Calculated properties

Within HSE06@PBE, HfZrO4 (Pc) is found to have a computed E$_{gap}$ of 6.01 eV.

Within DFT (PBEsol), GaO$_3$Sc (R32, no. 155) (on the lattice of InGaO3) is found to have a computed E$_{gap}$ of 3.32 eV.

Within HSE06@PBE, zinc-blende ZnS (F-43m) (+0.75% uniaxial strain along [111]) is found to have a computed E$_{gap}$ of 3.36 eV. Experiment gives unstrained ZnS (cubic, F-43m) a band gap of 3.8 eV (single crystal).

HfO$_8$TiZr$_2$ (I$\bar{4}$2m, no. 121) (+0.75% biaxial strain in the (001) plane) was studied in B3LYP, where its computed E$_{gap}$ equals 5.34 eV.

An ultrathin sheet of silicon ditelluride (SiTe$_2$) was studied in revPBE, where its computed E$_{gap}$ equals 0.00 eV.

Within HSE06@PBE, MgO$_2$Zn (P$\bar{4}$m2, no. 115) is found to have a computed E$_{gap}$ of 3.60 eV. Experimentally, MgO2Zn (alloy, P63mc) has a band gap of 4.5 eV (film).

Within GW (G₀W₀@PBE), ScAlO3 (I4/mcm) is found to have a computed E$_{gap}$ of 4.84 eV.

Within vdW-DF-C09, P$_6$Ta$_5$ (P6$_3$/mcm, no. 193) is found to have a computed E$_{gap}$ of 0.00 eV.

Within DFT (PBEsol), CoHgPb$_4$ (I422, no. 97) is found to have a computed E$_{gap}$ of 0.00 eV.

AlGaO$_3$ (R$\bar{3}$, no. 148) (-1.6% biaxial strain in the (0001) plane) was studied in mBJ, where its computed E$_{gap}$ equals 5.92 eV. Measurements on AlGaO3 (alloy, R-3c) find a band gap of 6.45 eV (film, XPS energy-loss onset).

Within DFT (PBE), Al$_2$LaO$_6$Y (R32, no. 155) (+1% biaxial strain in the (0001) plane) is found to have a computed E$_{gap}$ of 4.50 eV.

S$_5$SeSn$_3$ (P3m1, no. 156) was studied in r²SCAN+D3(BJ)-ATM+SOC, where its computed E$_{gap}$ equals 0.95 eV.

Within PBE0, InN$_2$Sc (P3m1, no. 156) (+1% biaxial strain in the (0001) plane) is found to have a computed E$_{gap}$ of 3.17 eV.

CdGeO$_4$Zn (Pmc2$_1$, no. 26) (at 4 GPa) was studied in HSE06@PBE, where its computed E$_{gap}$ equals 2.52 eV.

HfZr4Se10 (I4/m) was studied in DFT (PBE), where its computed E$_{gap}$ equals 0.00 eV.

Within rev-vdW-DF2, RuCo3PdSi10 (Cm) (at 12 GPa) is found to have a computed E$_{gap}$ of 0.00 eV.

Al$_2$GaInN$_4$ (Pm, no. 6) was studied in PBE0@PBE, where its computed E$_{gap}$ equals 3.39 eV.

Within HSE06@PBE, magnesium aluminate (MgAl$_2$O$_4$) (R3m, no. 160) is found to have a computed E$_{gap}$ of 6.43 eV.

Within hybrid DFT (HSE06), an ultrathin sheet of tin monoxide (SnO) is found to have a computed E$_{gap}$ of 3.24 eV.

Within hybrid DFT (HSE06), Al$_2$B$_2$N$_3$Sb (P$\bar{6}$m2, no. 187) is found to have a computed E$_{gap}$ of 0.00 eV.

B$_2$NP (P3m1, no. 156) was studied in PBE0, where its computed E$_{gap}$ equals 1.94 eV.

Within DFT (r2SCAN), C$_3$Si$_5$ (P$\bar{4}$3m, no. 215) (+1.5% biaxial strain in the (001) plane) (remark: doubtful: so small a gap may close between the k-points) is found to have a computed E$_{gap}$ of 0.04 eV.

Within HSE06@PBE, O$_4$SiSn (P2$_1$, no. 4) (+3.6% shear strain between [100] and [010]) is found to have a computed E$_{gap}$ of 4.20 eV.

In2Ga2PAs2Sb (Pmm2) (+0.8% uniaxial strain along [001]) was studied in hybrid DFT (HSE06), where its computed E$_{gap}$ equals 0.60 eV.